cubic strontium titanium trioxide (Pm-3m, no. 221) by PBEsol+U -> mean electron mass 0.60 m_e; vs experimental value: electron mass 1.8 mₑ (roughly, a density-of-states mass, at light doping, below 9 K, from the electronic specific heat, on Nb-doped single crystals)
lead(II) zirconate (P4mm, no. 99), +2% biaxial strain in the (001) plane by r²SCAN+rVV10 -> mean electron mass 0.34 m_e